First-principles data

Crystal  Space group  Method  Result  experiment
Ni₂HfO₄  I4₁/amd  r2SCAN+U  density 8.49 g/cm³  -
Fe₈P  P6₃/mmc  r2SCAN meta-GGA  volume 11.7 Å³/atom  -
Ag₂Se  C2/m  HSE06 hybrid DFT  volume 27.8 Å³/atom  Ag2Se (P212121): volume = 19.80 Å³/atom (diffraction)
BaAl₂O₃(TeO₃)  Pm  r2SCAN meta-GGA  density 4.62 g/cm³; energy above competing phases 131 meV/atom; cohesive energy 5.43 eV/atom  -
K₂RuO₂  I4/mmm  r2SCAN meta-GGA  magnetic moment 0.00 μB/atom  -
Be3In2O4  P42/nnm  r2SCAN meta-GGA  density 4.86 g/cm³; energy above competing phases 289 meV/atom; cohesive energy 5.10 eV/atom; states at Fermi level 0.06 per eV per atom  -
Cu4WO5  P42/mnm  r2SCAN meta-GGA  formation energy -1.09 eV/atom  -
RbN  Immm  r2SCAN+rVV10  magnetic moment 0.00 μB/atom  -